Task: estimate the DFT-r2SCAN result for ZrRuSi in P-62m (+1.5% uniaxial strain along [11-20]).
Answer: density of states within about 0.2 eV of the Fermi level 0.436 states/eV per atom, energy relative to the unstrained cell 2.874 meV/atom and uniaxial stress, positive in tension 3.873 GPa

Task: estimate the BEEF-vdW result for Hf$_{4}$C$_{3}$O in R$\bar{3}$m, #166.
Answer: density of states within about 0.2 eV of the Fermi level 0.287 states/eV per atom

Task: estimate the DFT-PBEsol result for Heusler TiCo$_{2}$Sn in Fm$\bar{3}$m, #225.
Answer: density of states within about 0.2 eV of the Fermi level 0.437 states/eV per atom, mean Fermi velocity 2.613 10⁵ m/s and largest spin moment on one atom 1.058 μB
As measured, it has an ordered moment of 1.03 μB (for Co, Moment per Co).

Task: estimate the DFT-HSE06 result for NiAgCu$_{2}$ in P2/m, #10.
Answer: density of states within about 0.2 eV of the Fermi level 0.284 states/eV per atom and mean Fermi velocity 9.107 10⁵ m/s

Task: estimate the rSCAN result for GaGe in F-43m.
Answer: density of states within about 0.2 eV of the Fermi level 0.572 states/eV per atom and mean Fermi velocity 7.831 10⁵ m/s

Task: estimate the DFT-PBEsol result for NiAg$_{2}$CuO$_{4}$ in P2/m, #10 (biaxially strained by -0.5% in the (001) plane).
Answer: density of states within about 0.2 eV of the Fermi level 0.553 states/eV per atom, spin polarisation near the Fermi level -20.03 % and largest spin moment on one atom 0.500 μB

Q: What does DFT-HSE06 give for HfCuSn in P6$_{3}$/mmc, #194?
A: The density of states within about 0.2 eV of the Fermi level is 0.241 states/eV per atom.

Task: estimate the DFT-PBEsol result for Zr$_{5}$Tl in Cmmm, #65 (biaxially strained by +1.6% in the (010) plane).
Answer: density of states within about 0.2 eV of the Fermi level 1.165 states/eV per atom, energy relative to the unstrained cell 3.596 meV/atom and mean in-plane stress, positive in tension 1.562 GPa

Task: estimate the DFT-HSE06 result for Pt2Al3 in P63/mmc (at 9 GPa).
Answer: density of states within about 0.2 eV of the Fermi level 0.327 states/eV per atom

Q: What does DFT (LDA) give for PtFe$_{5}$ in C2/m, #12 (treated as non-magnetic)?
A: The density of states within about 0.2 eV of the Fermi level is 1.520 states/eV per atom.

Q: What does DFT-r2SCAN give for SrFe$_{2}$Se$_{4}$ in I4/m, #87 (biaxially strained by +0.8% in the (001) plane)?
A: The density of states within about 0.2 eV of the Fermi level is 0.476 states/eV per atom, the spin polarisation near the Fermi level is 87.09 % and the largest spin moment on one atom is 2.841 μB.

Task: estimate the r2SCAN+SOC result for Zr$_{2}$W$_{2}$N$_{3}$ in C2/m, #12 (uniaxial [100] strain of -1.6%).
Answer: density of states within about 0.2 eV of the Fermi level 0.249 states/eV per atom

Task: estimate the DFT-HSE06 result for Co$_{7}$Sn$_{3}$ in C2/m, #12.
Answer: density of states within about 0.2 eV of the Fermi level 0.214 states/eV per atom, spin polarisation near the Fermi level -0.34 % and largest spin moment on one atom 1.843 μB

Q: What does DFT-PBEsol give for CsKBi3 in Fmmm?
A: The density of states within about 0.2 eV of the Fermi level is 0.295 states/eV per atom.

Task: estimate the DFT-HSE06 result for Cu$_{2}$Al$_{3}$ in P$\bar{3}$m1, #164 (biaxially strained by -0.8% in the (10$\bar{1}$0) plane).
Answer: density of states within about 0.2 eV of the Fermi level 0.179 states/eV per atom

Task: estimate the r2SCAN+rVV10 result for ZrCo$_{3}$B$_{2}$ in P6/mmm, #191.
Answer: density of states within about 0.2 eV of the Fermi level 0.489 states/eV per atom

Task: estimate the DFT (LDA) result for TaNb$_{3}$B$_{4}$ in Pm$\bar{3}$m, #221 (uniaxial [110] strain of -1.6%).
Answer: density of states within about 0.2 eV of the Fermi level 0.220 states/eV per atom

Q: What does DFT (LDA) give for Cd$_{2}$SSe in I4$_{1}$/amd, #141?
A: The density of states within about 0.2 eV of the Fermi level is 0.285 states/eV per atom.

Task: estimate the v2-sregTM result for Ni2SSe2 in R-3m (at 6 GPa).
Answer: density of states within about 0.2 eV of the Fermi level 0.599 states/eV per atom

Task: estimate the DFT-PBEsol result for Ta$_{2}$Cr in I4/mmm, #139.
Answer: density of states within about 0.2 eV of the Fermi level 1.139 states/eV per atom, mean Fermi velocity 3.920 10⁵ m/s, shear modulus (Hill average) 46.40 GPa, Young's modulus (Hill average) 130.2 GPa, elastic constant C11 347.0 GPa and elastic constant C12 155.9 GPa

Q: What does mBEEF give for PtNi$_{2}$In$_{4}$ in R$\bar{3}$m, #166 (uniaxial [0001] strain of +3%)?
A: The density of states within about 0.2 eV of the Fermi level is 0.501 states/eV per atom.

Task: estimate the DFT-HSE06 result for GdZnSi in P$\bar{6}$m2, #187.
Answer: density of states within about 0.2 eV of the Fermi level 0.332 states/eV per atom, spin polarisation near the Fermi level -8.41 % and largest spin moment on one atom 7.148 μB

Task: estimate the TM result for Ba$_{2}$BiI in P4/mmm, #123.
Answer: density of states within about 0.2 eV of the Fermi level 0.205 states/eV per atom and mean Fermi velocity 3.211 10⁵ m/s

Task: estimate the PBEsol+SOC result for Ca2Ni3 in P-3m1 (on the lattice of Sr2Ni3).
Answer: density of states within about 0.2 eV of the Fermi level 0.940 states/eV per atom